Computed values

| compound | symmetry | system | theory | remark | result | expt. |
|---|---|---|---|---|---|---|
| Ga2AlNAs2 | P3m1 | - | PET-MAD-S 1.6 (machine-learned potential) | - | lowest q = 0 optical phonon frequency ν_opt (minus sign if imaginary) 59.17 cm^-1 | - |
| MnPtNi6 | P4/mmm | - | GGA-PBEsol | - | a-axis lattice constant 3.553 angstrom; c lattice constant 7.128 angstrom; mass density 11.11 g cm⁻³; mean nearest-neighbour (NN) spacing 2.489 angstrom | - |
| RhAgCd4 | I4/mmm | - | GGA-PBE | - | atomic volume 22.8 Å³ per atom | - |
| LiCaP | P-62m | - | PET-OMAD-S+D3(BJ) (machine-learned potential) | without LO-TO splitting | highest-frequency Γ mode without LO–TO splitting 426 cm^-1 | - |
| Ni2GaBi | Pmn2_1 | (001) biaxial strain, ε = -1.6% | GGA-PBE | - | a-axis lattice constant 3.983 angstrom; lattice parameter b 6.128 angstrom; c lattice constant 5.305 angstrom; mass density 10.16 g cm⁻³; mean nearest-neighbour (NN) spacing 2.533 angstrom; min. Ni–1NN distance 2.454 angstrom | - |
| MnMoN2 | P-6m2 | under 12 GPa pressure | DFT-LDA | - | magnetization M 0.00 Bohr magnetons per atom | - |
| HfAlC2 | P4/mmm | - | GGA-PBEsol | - | atomic volume 11.3 Å³ per atom | - |
| CdI2-type SnSe2 | - | - | DFT-LDA | - | atomic volume 24.5 Å³ per atom | volume 25.74 Å³/atom (diffraction) |
| Fe3C2Ge | P63/mmc | - | GGA-PBEsol | - | mass density 7.614 g cm⁻³; mean nearest-neighbour (NN) spacing 2.010 angstrom; a-axis lattice constant 2.938 angstrom; c lattice constant 15.41 angstrom; mean first-shell distance ⟨R⟩ for the Fe site 1.961 angstrom | - |
| VNbO4 | I-4m2 | -2.25% uniaxial deformation along [001], cell otherwise fixed | GGA-PBE | - | density of states N(E) averaged over approximately EF ± 0.2 eV 0.560 states/eV per atom; spin polarisation of the electronic states near the Fermi level 89.89 %; highest spin moment of any atom 1.683 Bohr magnetons; ΔE vs. the undeformed cell 3.959 meV per atom; uniaxial normal stress (compression negative) -3.576 GPa | - |
| CsCl-type InTe | - | - | GGA-PBE | - | density of states N(E) averaged over approximately EF ± 0.2 eV 0.671 states/eV per atom; average electron speed at the Fermi level 7.112 10⁵ m/s | - |
| PtGe3Se3Te | P4/mmm | +2% axial strain in the [110] direction | BLYP | doubtful | density of states N(E) averaged over approximately EF ± 0.2 eV 0.226 states/eV per atom | - |